Simulation summary

MgIn2Ga (I-4m2)
functional: SevenNet-l3i5 (machine-learned potential)
formation energy: 0.0 eV per atom

Ga$_4$In$_3$PAs$_6$ (Cm, #8)
functional: DFT (r2SCAN)
formation energy: -0.4 eV per atom

VCoSr$_2$O$_6$ (Fm$\bar{3}$m, #225)
functional: WC
formation energy: -2.4 eV per atom

NiCu$_3$IrTa (R3m, #160)
functional: DFT (r2SCAN)
formation energy: -0.2 eV per atom

RhMo$_2$V$_3$ (P4/mmm, #123)
functional: DFT-LDA
remark: doubtful: it includes the strain energy of another functional's geometry
formation energy: -0.2 eV per atom

SnTaS$_4$ (C2/m, #12), freestanding sheet, layer count 1
functional: HSE06+D3(BJ)
remark: doubtful: it includes the strain energy of another functional's geometry
formation energy: -0.7 eV per atom

Al$_3$V$_5$ (I$\bar{4}$m2, #119)
functional: DFT (PBEsol)
formation energy: -0.1 eV per atom

Ti$_2$N (dititanium nitride) (P$\bar{3}$1m, #162)
functional: vdW-DF2
remark: doubtful: it includes the strain energy of another functional's geometry
formation energy: -1.2 eV per atom
lab value: Ti2N (P42/mnm): formation enthalpy = -397.4 kJ/mol (handbook value quoted as experimental)

PbFe$_2$Sr$_3$O$_9$ (P$\bar{3}$m1, #164)
functional: DFT (PBEsol)
formation energy: -1.9 eV per atom

Ni$_2$MnS$_6$ (C2/m, #12), freestanding sheet, layer count 1
functional: MS1
remark: doubtful: it includes the strain energy of another functional's geometry
formation energy: -0.4 eV per atom

AlCuSc$_2$ (P4/mmm, #123)
functional: DFT (PBEsol)
formation energy: -0.4 eV per atom

Pd$_2$YMg (P4/mmm, #123)
functional: DFT (r2SCAN)
formation energy: -0.8 eV per atom

SnGa$_2$Y$_3$Ge (Cm, #8)
functional: WC
formation energy: -0.8 eV per atom

VNb$_4$Ge$_3$ (I4/mcm, #140)
functional: hybrid DFT (HSE06)
remark: doubtful: it includes the strain energy of another functional's geometry
formation energy: -0.6 eV per atom

RuMo$_2$TiN$_4$ (P$\bar{3}$m1, #164)
functional: hybrid DFT (HSE06)
remark: doubtful: it includes the strain energy of another functional's geometry
formation energy: -0.4 eV per atom

ordered In$_{0.5}$Ga$_{0.5}$Sb (Pmc2$_1$, #26)
functional: hybrid DFT (HSE06)
remark: doubtful: it includes the strain energy of another functional's geometry
formation energy: -0.2 eV per atom